DFT results

Calculations on a two-dimensional crystal of MoO<sub>6</sub>TeZn (space group P2<sub>1</sub>2<sub>1</sub>2) (1 layer) with PET-MAD-S 1.6+D3(BJ) (machine-learned potential) yield a cleaving energy of 0.56 J/m^2.

Calculations on Si<sub>N</sub> (next to 3 Mg and 2 Ta) in Mg<sub>2</sub>N<sub>3</sub>Ta (space group C2/c) (1 in 24) with r²SCAN yield a calculated largest spacing between adjacent energy levels near the Fermi level of 0.524 eV and a calculated energy separation between the highest filled and lowest empty states of 0.424 eV.

Calculations on Al<sub>3</sub>Au<sub>2</sub>NiSc<sub>2</sub>Zr (space group Amm2) with GGA-PBEsol yield a Debye temperature from elastic constants of 362.5 K.

Calculations on BaPd2Ga (space group P63/mmc) with GGA-PBEsol yield a DOS near E<sub>F</sub> (about ±0.2 eV) of 0.485 states/eV per atom.

Calculations on Au<sub>2</sub>Pd<sub>5</sub>Zn<sub>2</sub> (space group C2/m) with GGA-PBEsol yield a Debye temperature from elastic constants of 271.8 K.

With HSE12, we obtain for the (110) surface of BeGeN2 (space group I-42d) (4.4 Å film) a calculated direct gap E<sub>g</sub>,dir of 2.679 eV. Experimentally, bulk BeGeN2 (Pmc21) has a band gap of 4.9 eV (powder, diffuse reflectance).

With PET-OMAD-S (machine-learned potential), we obtain for Sb<sub>Pb</sub> (site 2 of 2) in lead titanium oxide (space group C2/c) (1 in 8) a substitution energy E<sub>sub</sub> of 0.26 eV.

With HSE12s, we obtain for Sn<sub>Pt</sub> (site 3 of 3) in tetragonal AlPt<sub>3</sub> (space group P4/mbm) (1 in 24) a DOS near E<sub>F</sub> (about ±0.4 eV) of 0.333 states/eV per atom.